First-principles data

Crystal; Symmetry; System; Functional; Remark; Result; measured
monoclinic SnHfSiO₆; P2, monoclinic; on the lattice of SnGeSiO6; PBE; -; average electron effective mass 0.72 m_e; -
monoclinic InSe; -; -; rev-vdW-DF2; -; hole effective mass (harmonic mean over directions) 0.240 m_e; InSe (gamma-rhombohedral, R3m): hole mass 0.17 m_e (along c, quoted measured value from earlier work)
orthorhombic AlGa₂P₂As; Imm2, orthorhombic; -; revPBE; -; volume 22.5 Å³ per atom; -
tetragonal Ge₂TiZrO₆; P4/mmm, tetragonal; -; r²SCAN; -; average electron effective mass 0.30 m_e; -
orthorhombic CdAs; Pbca, orthorhombic; -; PBE; -; "Voigt–Reuss–Hill shear modulus 21.60 GPa; VRH Young's modulus 56.50 GPa"; -
Mn2Co4GeSb; R-3m; -; LDA; -; "a 4.049 angstrom; c lattice constant 19.92 angstrom; density 9.512 g/cm³; mean NN distance 2.407 angstrom; minimum distance from Ge to its nearest neighbors 2.402 angstrom; maximum first-shell bond length around germanium 2.462 angstrom"; -
CoCuIn; P3m1; -0.5% biaxial strain in the (0001) plane; LDA; -; calculated band-gap energy 0.00 eV; -
trigonal GaAl₂B₃Sb₆; P3m1, trigonal; -; PBEsol; -; E_form 0.31 eV atom⁻¹; -
cubic SrIrO₃; -; -; PBEsol; -; electronic density of states near the Fermi level (within about 0.2 eV) 0.872 states/eV per atom; -
MgZnO2; P-4m2; -; HSE06@PBE; -; calculated band-gap energy 3.60 eV; Mg0.5Zn0.5O (alloy): band gap 4.5 eV (film, metastable solid solution)
Cd4Hg2SSe5; P3m1; -; PBE; -; bulk modulus 45 GPa; -
rhombohedral InGa₃N₂Sb₂; R3m, rhombohedral; -; PET-MAD-S 1.6 (machine-learned potential); without LO-TO splitting; highest-frequency Γ mode without LO–TO splitting 608 1/cm; -
monoclinic YInSc₅N₇; Cm, monoclinic; +1% biaxial strain in the (001) plane; PBE; -; calculated band-gap energy 0.45 eV; -
tetragonal CoPtCu; I4mm, tetragonal; -; PBE; -; volume 13.0 Å³ per atom; -
monoclinic CsKGe₂Br₆; Pm, monoclinic; -; r2SCAN+D3(BJ); doubtful; hole effective mass (harmonic mean over directions) 2.608 m_e; -
cubic KLaPbNbO₆; F4̄3m, cubic; at 2.5 GPa; PBEsol; -; volume 14.5 Å³ per atom; -
rhombohedral CrF₃; R3̄c, rhombohedral; +3.6% biaxial strain in the (0001) plane; PBE; -; maximum site-projected spin moment 2.833 μ_B; unstrained CrF3 (rhombohedral VF3 type, R-3c): ordered moment 3 μB (for Cr, neutron diffraction)
orthorhombic AlBN₂; Amm2, orthorhombic; at 1 GPa; HSE06@PBE; -; calculated minimum direct band gap 4.538 eV; -
monoclinic PtNi₃SiGe₃; Pm, monoclinic; +4.5% shear strain between [100] and [010]; PW91; -; electronic density of states near the Fermi level (within about 0.2 eV) 0.353 states/eV per atom; -
tetragonal Mg₂SiO₄; I4/mmm, tetragonal; at 10 GPa; PBE+D3(BJ); -; volume 8.7 Å³ per atom; Mg2SiO4 (Pnma) at ambient pressure: volume 10.37 Å³/atom (diffraction)
double perovskite Ba₂FeWO₆; Fm3̄m, cubic; -; PBEsol; doubtful; maximum site-projected spin moment 3.498 μ_B; Ba2FeWO6 (I4/m): ordered moment 3.49 μB (for Fe, 10 K, neutron powder diffraction)
monoclinic RuCo₄Cu; C2/m, monoclinic; -2.4% uniaxial strain along [100]; PBE; -; "a 8.274 angstrom; cell length b 2.554 angstrom; c lattice constant 7.148 angstrom; density 9.696 g/cm³; mean NN distance 2.480 angstrom; minimum distance from Ru to its nearest neighbors 2.481 angstrom"; -
orthorhombic Pb₃Si₅; Pmm2, orthorhombic; -; r2SCAN+SOC; -; electronic density of states near the Fermi level (within about 0.2 eV) 0.218 states/eV per atom; -
tetragonal VO₂; I4₁/amd, tetragonal; -; SevenNet-l3i5 (machine-learned potential); -; volume 11.5 Å³ per atom; VO2 (P21/c): volume 9.79 Å³/atom (diffraction)
rhombohedral B₂NP; R3m, rhombohedral; -2.4% biaxial strain in the (0001) plane, other dimensions held; PET-OMAD-S (machine-learned potential); -; lowest zone-center optical phonon frequency (negative if imaginary) 274.2 1/cm; -
monoclinic Ge₃Si₅; Cm, monoclinic; -; LDA; without LO-TO splitting; highest-frequency Γ mode without LO–TO splitting 489 1/cm; -
K2CaC2O6; R-3m; +3% uniaxial strain along [1-100]; PBEsol; -; volume 13.8 Å³ per atom; unstrained K2CaC2O6 (R-3m): volume 13.83 Å³/atom (diffraction)
CuAl3; Pm-3m; -; WC; doubtful: it includes the strain energy of another functional's geometry; ΔE (vs. C2/m phase) 12.88 meV/atom; -
tetragonal Ca₂Cr₂GeO₇; P4̄2₁m, tetragonal; -; PBE+U; -; volume 14.0 Å³ per atom; -
tetragonal WP; I4₁md, tetragonal; -; PBEsol; -; volume 14.3 Å³ per atom; WP (Pnma): volume 14.39 Å³/atom (diffraction)
CoPtPdAg; Pmmm; -; LDA; -; magnetization M 0.64 μB per atom; -
4H-SiC; P63mc; -; optB88-vdW; -; calculated minimum direct band gap 3.488 eV; SiC (cubic, F-43m): smallest direct gap 6.0 eV (300 K)